Simulation summary

According to AM05, MoMnN2 (P6_3/mmc, no. 194) has a net magnetic moment μ of 0.55 μ_B/atom.
At the PBE+U level, V2Cu4O7 (C222_1, no. 20) shows a net magnetic moment μ of 0.00 μ_B/atom.
At the DFT-PBE level, FeCdPb2O4 (Pmmm, no. 47) shows a net magnetic moment μ of 0.39 μ_B/atom.
According to PBE+U, CoHf3O4F6 (Fm-3m) has a net magnetic moment μ of 0.00 μ_B/atom.
According to DFT (r2SCAN), BaVO3 (P1) has a net magnetic moment μ of 0.20 μ_B/atom.
At the SCAN level, Ba2FeNbO6 (BFN) (Fm-3m, no. 225) shows a net magnetic moment μ of 0.50 μ_B/atom.
According to DFT-PBEsol, Co4Ag2PtNi (P4/mmm, no. 123) has a net magnetic moment μ of 0.96 μ_B/atom.
According to DFT-PBEsol, L12 Ni3Pt has a net magnetic moment μ of 0.59 μ_B/atom. Measurements on it find a saturation moment per atom of 0.415 μB (Cu3Au type, 0 K, ordered state).
At the DFT-PBE level, Ni3Co2Ru3 (P-4m2, no. 115) (in the unit cell of Fe3Co2Ni3) shows a net magnetic moment μ of 0.32 μ_B/atom.
At the LDA (VWN) level, ZnEuSi (Immm, no. 71) shows a net magnetic moment μ of 2.32 μ_B/atom.
At the DFT (LDA) level, Co3Fe4Mn (Pm, no. 6) (-1.5% [001] uniaxial strain, lateral dimensions fixed) shows a net magnetic moment μ of 2.02 μ_B/atom.
At the WC level, GaNi2Ru (Fm-3m, no. 225) shows a net magnetic moment μ of 0.28 μ_B/atom.
At the DFT (LDA) level, Ni (nickel) (Fm-3m, no. 225) shows a net magnetic moment μ of 0.59 μ_B/atom. Measurements on it find a saturation moment per atom of 0.6 μB (bulk value).
According to B3LYP, CdCl2-type cobalt(II) chloride (+1.6% uniaxial deformation along [11-20]) has a net magnetic moment μ of 1.00 μ_B/atom.
At the hybrid DFT (HSE06) level, RuZrPb2O6 (P4mm, no. 99) shows a net magnetic moment μ of 0.20 μ_B/atom.
At the DFT-PBEsol level, LaFeO3 (lanthanum orthoferrite) (Pm-3m, no. 221) shows a net magnetic moment μ of 0.56 μ_B/atom. Measurements on LaFeO3 (orthorhombic perovskite, Pnma) find a saturation moment per atom of 0.0088 μB (single crystal, in a saturating field, weak ferromagnetic moment of canted antiferromagnet).
At the DFT (r2SCAN) level, PbCo4Fe2Si (R-3m, no. 166) shows a net magnetic moment μ of 1.43 μ_B/atom.
At the LDA (VWN) level, VNbS2Se2 (P3m1, no. 156) (1.5 GPa) shows a net magnetic moment μ of 0.09 μ_B/atom.
At the DFT (LDA) level, NiPtCoFe (Pmmm, no. 47) ((010) biaxial strain, ε = +0.8%) shows a net magnetic moment μ of 1.36 μ_B/atom. Measurements on unstrained Fe0.25Co0.25Ni0.25Pt0.25 (alloy, Fm-3m) find a saturation moment per atom of 1.456 μB (50 K, isothermal magnetization curve).
At the DFT (r2SCAN) level, Fe3Al (triiron aluminide) (Fm-3m, no. 225) (in the unit cell of Fe3Ga) shows a net magnetic moment μ of 1.87 μ_B/atom. Experiment gives unstrained Fe3Al (Fm-3m) a saturation moment per atom of 1.3 μB.
At the DFT-PBE level, G-phase Ni16Sc6Ge7 shows a net magnetic moment μ of 0.00 μ_B/atom.
At the DFT-PBEsol level, KIrMnAs2 (I-4m2) shows a net magnetic moment μ of 0.39 μ_B/atom.
According to HSE03, a 2D slab of Zr2MoHfTe8 (remark: doubtful: the run may have ended in a false, metastable or unconverged electronic or spin state) has a net magnetic moment μ of 0.18 μ_B/atom.
According to DFT-PBE, ZnNiC2O6 (R-3) has a net magnetic moment μ of 0.20 μ_B/atom.
At the r²SCAN0 level, Na2H4NiSe2O10 (P-1) (-1% biaxial strain in the (100) plane) shows a net magnetic moment μ of 0.11 μ_B/atom.
According to DFT-PBE, Cu2Cs2Cl3Br3 (Cm, no. 8) has a net magnetic moment μ of 0.20 μ_B/atom.
At the rev-vdW-DF2 level, MnPTe3 (C2/m, no. 12) ((001) biaxial strain, ε = -3%) shows a net magnetic moment μ of 0.00 μ_B/atom.
At the PBEsol+U level, ZnMnSb2O7 (C2, no. 5) (+1.6% uniaxial deformation along [010]) shows a net magnetic moment μ of 0.45 μ_B/atom.
According to DFT (r2SCAN), CuGaO2 (copper gallium oxide) (P3m1, no. 156) has a net magnetic moment μ of 0.06 μ_B/atom.
At the DFT-PBE level, CoAg3 (P-6m2) (+2% biaxial strain in the (0001) plane) shows a net magnetic moment μ of 0.46 μ_B/atom.
According to DFT (r2SCAN), L12 FePd3 (Pm-3m) (+2.4% biaxial strain in the (110) plane, other dimensions held) has a net magnetic moment μ of 1.10 μ_B/atom. Experimentally, unstrained FePd3 (Cu3Au type (L1_2), Pm-3m) has a saturation moment per atom of 0.975 μB.
At the LAK level, NiPd3Co4 (Amm2, no. 38) shows a net magnetic moment μ of 1.18 μ_B/atom.